Ba4AgMo5O20 (P-1, #2)
functional: r2SCAN+U
volumetric mass density: 5.00 g/cm³
E_hull (compound itself excluded from the hull): 30 meV atom⁻¹

VReSi4 (P6422, #181)
functional: r2SCAN
calculated bandgap: 0.48 eV

cubic cadmium(II) sulfide (F-43m, #216)
functional: HSE06
formation energy per atom: -0.77 eV/atom
measured: formation enthalpy = -148 kJ/mol (give or take 0.022, at 298 K, by oxide melt solution calorimetry)

ScAu2In (P4/mmm)
functional: r2SCAN
formation energy per atom: -0.62 eV/atom

zircon-type tantalum borate
functional: r2SCAN
shear modulus: 171 GPa
tensile modulus: 432 GPa

PrWN3 (001) (Pnma, #62)
functional: r2SCAN
surface energy σ: 1.33 J m⁻²

AgZnF7 (Imma, #74)
functional: r2SCAN+rVV10
volume per atom: 13.7 Å³ per atom

AgTa4S8 (P63/mmc, #194)
functional: r2SCAN
shear modulus: 31 GPa
tensile modulus: 79 GPa

Al38VN39 (P31m, #157)
functional: HSE06
calculated bandgap: 3.15 eV

Ta3Nb2O11ClF (Cmcm, #63)
functional: r2SCAN+D4
volume per atom: 14.9 Å³ per atom

HgMnAs4O12 (P-31m, #162)
functional: r2SCAN+U
volume per atom: 11.0 Å³ per atom

ZrVSi (P4/nmm, #129)
functional: r2SCAN
shear modulus: 78 GPa
tensile modulus: 201 GPa